[r²SCAN] tetragonal Y₄AsSe₃ (I4/mmm): N(E_F) = 0.40 per eV per atom
[r2SCAN+U] monoclinic MoGa₂InO₆ (C2/c): G = 63.1 GPa, modulus of elasticity in tension = 168 GPa, Poisson's ratio = 0.34, ρ = 6.10 g/cc, bulk modulus under hydrostatic loading = 170 GPa, universal anisotropy = 0.23
[r²SCAN] hexagonal CaP (P6̄2m): formation energy per atom = -1.3 eV/atom
[HSE06] Cs3Tm(PO4)2 (P-3m1) (remark: 4f levels left out): calculated min. direct gap = 6.86 eV
[r2SCAN+rVV10 shifted to the HSE06 gap] BaSrAs2 (P-62m): calculated absorption threshold measured from the band-gap energy = 0.78 eV, direct absorption edge (α = 10 μm⁻¹) = 2.13 eV, optical absorption coefficient for vertical transitions at a wavelength of 589 nm = 9.0 per μm, maximum theoretical PV efficiency for a 0.5-micrometer-thick absorber (direct absorption only) = 14.6 %
[r²SCAN] orthorhombic ZnPdHf₂Ge₂ (Pmc2₁): d_NN(Zn–Ge) = 2.51 angstrom, d_NN(Pd–Ge) = 2.52 angstrom, d_NN(Hf–Ge) = 2.76 angstrom
[r2SCAN+rVV10] tetragonal RaSe₃ (P4̄2₁m): number of 4p electrons per selenium atom in filled states = 4.6, centroid of the occupied Se 4p PDOS (E_VBM = 0) = -2.44 eV
[r²SCAN] tetragonal PbRu₄Sc₅ (P4/mmm): N(E_F) = 0.41 per eV per atom
[r²SCAN] tetragonal RuCoScSi₂ (I4̄m2): abs(C_Q) for Co = 8.94 MHz, highest zero-field quadrupole resonance frequency of the Co nuclei = 1.92 MHz, electric field gradient V_zz at Ru = 2.90 ×10²¹ V/m², asymmetry parameter η of the Ru EFG tensor = 0.00, abs(C_Q) for Ru = 32.2 MHz, highest zero-field quadrupole resonance frequency of the Ru nuclei = 9.66 MHz
[r2SCAN + SOC] orthorhombic Ba₂RbSbO₅ (Immm): SOC-induced valence-band spin splitting = 0.00 meV, valence-band linear Rashba/Dresselhaus spin-splitting coefficient = 0.00 eV Å, spin splitting Δ_CB = 0.00 meV, linear spin-splitting coefficient of the conduction band = 0.00 eV Å
[r2SCAN+rVV10] hexagonal TlSbO₃ (P6₃22): cell volume per atom = 17 Å^3/atom [observed: volume 17.40 Å³/atom (diffraction)]
[r²SCAN] orthorhombic PtRhWV (Pmmm): N(E_F) including spin-orbit coupling = 0.51 per eV per atom, cohesive energy per atom with spin-orbit coupling (SOC) = 6.03 eV/atom
[r²SCAN] Pt7Al (Fm-3m): G = 67.0 GPa, modulus of elasticity in tension = 185 GPa, Poisson's ratio = 0.38, ρ = 19.2 g/cc, bulk modulus under hydrostatic loading = 258 GPa, universal anisotropy = 0.13
[r²SCAN] tetragonal HgFe₁₃Pr₆ (I4/mcm): ⟨V_Bader⟩(Pr) = 25.8 Å^3, ⟨V_Bader⟩(Fe) = 15.1 Å^3, ⟨V_Bader⟩(Hg) = 39.5 Å^3
[r²SCAN] LiAlO2 (P41212): band-gap shift per unit pressure = 55.7 meV/GPa, calculated change in band gap per unit volumetric strain = -5.61 eV, calculated change in the smallest direct energy gap per unit volumetric strain = -5.61 eV, bulk modulus under hydrostatic loading = 101 GPa
[r²SCAN] hexagonal GaZnCuMg₃Y₃ (P6̄): ⟨V_Bader⟩(Y) = 18.4 Å^3, ⟨V_Bader⟩(Mg) = 9.0 Å^3, ⟨V_Bader⟩(Cu) = 41.3 Å^3, ⟨V_Bader⟩(Zn) = 37.0 Å^3, ⟨V_Bader⟩(Ga) = 38.7 Å^3
[r²SCAN] monoclinic Y₆C₂NTe₃ (C2/m): ħω_p (intraband, unscreened) = 2.69 eV, minimum unscreened plasma energy over polarizations = 1.76 eV, energy of the lowest-lying plasmon = 0.93 eV, transparency bandwidth above the plasmon resonance = 0.32 eV, absorptance averaged over the solar spectrum in the opaque limit = 67 %, visible light transmittance of a 10 nm film = 43 %
[r²SCAN] LiGdO2 (Pnma): abs(C_Q) for Gd = 231 MHz, highest zero-field quadrupole resonance frequency of the Gd nuclei = 125 MHz
[r²SCAN] hexagonal CrAlCe₃S₇ (P6₃): μ_Ce = 1.04 μ_B, μ_Cr = 3.35 μ_B
[r2SCAN+rVV10] monoclinic Sn₂TlRbBr₆ (C2/c): distance to the convex hull = 52 meV/atom, cohesive energy (E_coh) = 2.97 eV/atom, ρ = 4.60 g/cc, formation energy per atom including spin-orbit coupling = -1.044 eV/atom
[r2SCAN+rVV10] tetragonal ordered Sr₀.₅Ca₀.₅Te (P4/mmm): calculated band-gap energy = 2.0 eV
[r2SCAN+rVV10 shifted to the HSE06 gap] triclinic C₁₅H₁₂Cl₂O₂ (P1̄): direct absorption edge (α = 1 μm⁻¹) = 4.79 eV, calculated absorption threshold measured from the band-gap energy = 0.10 eV, direct absorption edge (α = 10 μm⁻¹) = 4.95 eV, optical absorption coefficient for vertical transitions at a wavelength of 589 nm = 0.00 per μm, maximum theoretical PV efficiency for a 0.5-micrometer-thick absorber (direct absorption only) = 0.0 %
[r²SCAN] tetragonal Pd₄RuTi₅ (P4/mmm): plasma frequency = 3.71 eV, v_F,rms = 3.26 ×10⁵ m/s, ρ_0 × λ = 12.2 ×10⁻¹⁶ Ω m², lowest plasma frequency ω_p = 1.87 eV, maximum plasma frequency = 4.35 eV, ρλ product along the best axis = 8.98 ×10⁻¹⁶ Ω m²
[r²SCAN] Cr3CoRh4 (I4/mmm): formation energy per atom = -0.1 eV/atom
[r²SCAN] CuAg2Au (I4/mmm): L* (CIELAB colour) = 90, a* coordinate in CIELAB color space = 4, b* = 18, C*_ab = 18
[r2SCAN+rVV10] tetragonal ordered Ba₀.₅Sr₀.₅IrSi (P4mm): elastic stiffness constant C11 = 157 GPa, elastic stiffness constant C12 = 48.3 GPa, elastic stiffness constant C13 = 16.2 GPa, elastic stiffness constant C33 = 26.6 GPa, elastic stiffness constant C44 = 16.3 GPa, elastic stiffness constant C66 = 80.6 GPa
[r²SCAN] orthorhombic Al₃Co₂La₅ (Cmcm): magnetic moment per atom = 0.0 Bohr magnetons per atom
[r²SCAN] orthorhombic ZnCu₅Pd₆ (Cmmm): ħω_p (intraband, unscreened) = 5.73 eV, minimum unscreened plasma energy over polarizations = 5.65 eV, quasi-static Q_LSPR (−ε_1/ε_2) at 633 nm = 0.40, absorptance averaged over the solar spectrum in the opaque limit = 37 %, visible light transmittance of a 10 nm film = 24 %, energy width ΔE of the hyperbolic window = 0.00 eV
[r²SCAN] Ba2Rh5Ge4 (Fmmm): abs(C_Q) for Ge = 41.4 MHz, highest zero-field quadrupole resonance frequency of the Ge nuclei = 6.72 MHz
[r²SCAN] La3SbO7 (P-1): cell volume per atom = 15 Å^3/atom
[r²SCAN] cubic ordered KCd₀.₅Zn₀.₅F₃ (Fm3̄m): energy spacing of the two uppermost valence bands = 0.00 eV
[r²SCAN] Au4In (P21/c): smallest gold–gold separation d_min = 2.79 angstrom, d_NN(Au–In) = 2.80 angstrom